Simulation summary

* KLiO [P4/nmm, No. 129]: DFT-LDA lowest optical phonon frequency at Γ (imaginary shown as negative) 145.1 1/cm
* ordered W1.5Mo1.5Al [P-4m2, No. 115]: HSE lowest optical phonon frequency at Γ (imaginary shown as negative) 91.05 1/cm
* Ni3Sn [P63/mmc, No. 194], +1.6% biaxial strain in the (10-10) plane: r2SCAN+rVV10 N(E) within ~0.2 eV of EF 0.600 states/eV per atom, elastic strain energy 6.507 meV/atom, avg. in-plane stress (+ = tension) 5.147 GPa
* CsKPdC2 [P3m1]: HSE computed band gap Eg 2.51 eV
* ordered Cd0.2Zn0.8S0.6Se0.4 [R3m, No. 160]: r2SCAN+D3(BJ)-ATM effective mass of electrons 0.16 mₑ
* HfRuZr4 [P4/mmm, No. 123]: HSE volume 21.1 Å³/atom
* Cl2Rb [C2/m, No. 12], on the lattice of CsCl2: HSE lowest optical phonon frequency at Γ (imaginary shown as negative) 28.65 1/cm
* AuO2Pd [P63/mmc, No. 194]: MS2 (remark: doubtful: it includes the strain energy of another functional's geometry) enthalpy of formation 0.27 eV atom⁻¹
* AuCdNiSr [R3m, No. 160], +4.5% biaxial strain in the (11-20) plane, other dimensions held: GGA-PBEsol computed band gap Eg 0.00 eV
* Ga3GdO6 [C2/m, No. 12]: SevenNet-0 (machine-learned potential) volume 12.9 Å³/atom
* ordered MgAgGaSe0.5S2.5 [P1, No. 1]: optPBE-vdW E_mix (ref. MgAgGaSe3 and MgAgGaS3, both Cm) -4.432 meV/atom
* Ag3K3Sb2 [R-3m, No. 166]: MS2 volume 30.7 Å³/atom
* Re3Ta [P4/nmm, No. 129]: GGA-PBEsol (remark: without LO-TO splitting) highest optical phonon frequency at Γ 192 1/cm
* ScInAl2N4 [P2/m]: r²SCAN (remark: without LO-TO splitting) highest optical phonon frequency at Γ 680 1/cm
* CdLiNaO4Ti [I-4, No. 82], +3% biaxial strain in the (001) plane: GGA-PBEsol εs 8.9
* ε-molybdenum trioxide, -0.75% uniaxial strain along [001]: r2SCAN+rVV10 a-axis length 3.909 Å, unit-cell parameter b 3.680 Å, unit cell dimension c 7.023 Å, calculated density 4.867 g/cc, ⟨dNN⟩ 1.755 Å, smallest first-neighbour distance of oxygen 1.670 Å; vs lab value: MoO3 (P21/m): a = 3.954, b = 3.687, c = 7.095 Å (on the paper's own axes); unstrained MoO3 (Pnma): density 4.696 g/cm³ (299 K)